{"formula": "Tl3SrInTe3", "sg": "Fmm2", "xc": "r²SCAN+rVV10", "magnetic moment [μB per atom]": 0.0}
{"formula": "LiNiO2", "sg": "P21/c", "case": "start: r²SCAN", "xc": "DFT (r²SCAN)", "energy gap E_g of the r²SCAN calculation used as input to G₀W₀ [eV]": 0.45}
{"formula": "PtIn2Se4", "sg": "C2/m", "xc": "HSE", "calculated bandgap energy [eV]": 1.6}
{"formula": "IrP2", "sg": "P21/c", "xc": "HSE", "calculated bandgap energy [eV]": 1.2, "experiment": "optical gap 1.1 eV (arsenopyrite, single crystal, 295 K, contains 0.24 wt% Sn and 0.006 wt% Cu, optical absorption)"}
{"formula": "NiGeTe", "sg": "Pca21", "xc": "r²SCAN+rVV10", "magnetic moment [μB per atom]": 0.0}
{"formula": "GdPd", "sg": "Pm-3m", "xc": "r²SCAN", "ΔE_f [eV per atom]": -0.8, "experiment": "GdPd (Cmcm): formation enthalpy -0.8561 eV/atom (powder, direct synthesis calorimetry)"}
{"formula": "ThFeNi4", "sg": "F-43m", "xc": "r²SCAN", "magnetic moment [μB per atom]": 0.7}
{"formula": "K2LiAlSb2", "sg": "P-4m2", "xc": "GGA-PBE", "volume per atom [Å^3/atom]": 30}
{"formula": "Mn3IrPd2", "sg": "P4/mmm", "xc": "GGA-PBE", "volume per atom [Å^3/atom]": 14}
{"formula": "KBaAs", "sg": "P4/nmm", "xc": "GGA-PBE", "volume per atom [Å^3/atom]": 44}
{"formula": "LaMn2Si2", "sg": "I4/mmm", "xc": "r²SCAN", "density ρ [g/cm3]": 5.48, "cohesive energy E_c [eV per atom]": 4.58, "total density of states (TDOS) at E_F [per eV per atom]": 0.58}
{"formula": "EuAuGe", "sg": "Imm2", "xc": "GGA-PBE", "ΔE_f [eV per atom]": -0.8}